First-principles data

When Mn1 Ni1 P1 [P-62m, #189] (under biaxial strain of +1.6% in the (0001) plane) is calculated with PET-OMat-S (machine-learned potential), the volume is 12 Å³ per atom. We ran PET-OMat-S (machine-learned potential) on hexagonal close-packed niobium and found that its volume is 19 Å³ per atom. Experiment gives Nb (Im-3m) a volume of 18.56 Å³/atom (diffraction). When zinc silicate phase II (+2.4% [001] uniaxial strain) is calculated with DFT (PBE), the volume is 12 Å³ per atom. In experiments on unstrained Zn2SiO4 (R-3), the volume is 12.42 Å³/atom (diffraction). When wurtzite indium phosphide [P6_3mc, #186] is calculated with GFN1-xTB (tight binding), the volume is 27 Å³ per atom. In the lab, InP (F-43m) shows a volume of 25.41 Å³/atom (diffraction). We ran DFT (PBE) on 3C-gallium phosphide and found that its volume is 21 Å³ per atom. When GaP (F-43m) is measured, the volume is 20.24 Å³/atom (diffraction). When fluorite-type lanthanum dihydride [Fm-3m, #225] (initially fluorite-type) is calculated with PBE+D4, the volume is 14 Å³ per atom. Experiment gives LaH2 (Fm-3m) a volume of 15.17 Å³/atom (diffraction). When In [Im-3m] is calculated with DFT (r2SCAN), the volume is 27 Å³ per atom. Experiment gives In (I4/mmm) a volume of 25.49 Å³/atom (diffraction). When ordered Mg0.5Cd0.5S0.25Se0.25Te0.5 [Pmm2, #25] (under biaxial strain of +1% in the (001) plane) is calculated with PET-OMat-S (machine-learned potential), the volume is 31 Å³ per atom. We ran rev-vdW-DF2 on F1 N1 Sn2 [Pmn2_1, #31] (-3% [100] uniaxial strain) and found that its volume is 19 Å³ per atom. When Sc12MnCoTe4 [P-62m] (at 2 GPa) is calculated with SevenNet-l3i5 (machine-learned potential), the volume is 21 Å³ per atom. When Li2 Mg1 [Fd-3m, #227] is calculated with DFT (PBEsol), the volume is 20 Å³ per atom. When C1 Hf5 N5 V1 [P3m1, #156] (under 8 GPa) is calculated with MACE-MPA-0 (machine-learned potential), the volume is 11 Å³ per atom. We ran DFT (PBE) on 2H-InCuO2 [P6_3/mmc, #194] (under 3 GPa) and found that its volume is 14 Å³ per atom. As measured, InCuO2 (R-3m) at ambient pressure has a volume of 13.60 Å³/atom (diffraction). When Fe3 Mo1 O12 Sr4 [P4/mmm, #123] (+3% [100] uniaxial strain) is calculated with DFT (PBEsol), the volume is 12 Å³ per atom. When Li1 Mo1 N2 [R3m, #160] (under biaxial strain of -1% in the (10-10) plane) is calculated with DFT (PBE), the volume is 10 Å³ per atom. We ran rev-vdW-DF2 on Nb2SeTe3 [P3m1] and found that its volume is 27 Å³ per atom. When Si5Ge2Sn3 [R3m] (-3% biaxial strain in the (0001) plane) is calculated with DFT (PBEsol), the volume is 23 Å³ per atom. When N5 Nb2 Ti3 [Immm, #71] (under biaxial strain of +1% in the (001) plane) is calculated with PET-MAD-S 1.6 (machine-learned potential), the volume is 10 Å³ per atom. We ran DFT (PBEsol) on In2 N1 P1 [P-4m2, #115] and found that its volume is 20 Å³ per atom. When C3 Nb1 Ta2 [Amm2, #38] is calculated with SevenNet-0 (machine-learned potential), the volume is 12 Å³ per atom. When Cd1 Pb1 Se2 [R-3m, #166] is calculated with PET-OMAD-S (machine-learned potential), the volume is 25 Å³ per atom. When Eu2 Ge2 Ru2 Sm1 [Pbcm, #57] is calculated with PBE+U, the volume is 23 Å³ per atom. We ran DFT (PBEsol) on copper(I) fluoride [I4/mmm, #139] and found that its volume is 12 Å³ per atom. We ran PET-MAD-S 1.6 (machine-learned potential) on ordered Hf0.25Ti0.75N [R-3m, #166] and found that its volume is 10 Å³ per atom. When As1 In3 P2 [P3m1, #156] is calculated with GFN1-xTB (tight binding), the volume is 27 Å³ per atom. We ran MACE-MPA-0 (machine-learned potential) on Mo1 N3 Nb2 [P-3m1, #164] (remark: doubtful: it relaxed to a cell whose proportions differ from the given one's by over 8%) and found that its volume is 11 Å³ per atom. When K2 O6 Ta1 V1 [Amm2, #38] (under biaxial strain of -2.25% in the (001) plane) is calculated with DFT (PBEsol), the volume is 12 Å³ per atom. When B2 ScRu [Pm-3m] is calculated with TPSS, the volume is 16 Å³ per atom. As measured, ScRu (Pm-3m) has a volume of 16.43 Å³/atom (diffraction). We ran MACE-MPA-0 (machine-learned potential) on K2TaBiO6 [Amm2] and found that its volume is 14 Å³ per atom. We ran PET-MAD-S 1.6+D3(BJ) (machine-learned potential) on ordered W0.5Mo0.5Se2 [P-6m2, #187] (under biaxial strain of +1.2% in the (0001) plane) and found that its volume is 21 Å³ per atom. When C1 K1 O2 [Pbam, #55] is calculated with revPBE, the volume is 16 Å³ per atom. As measured, it has a volume of 14.35 Å³/atom (diffraction). We ran DFT (PBEsol) on Mo4Al2CO [P-3m1] and found that its volume is 13 Å³ per atom.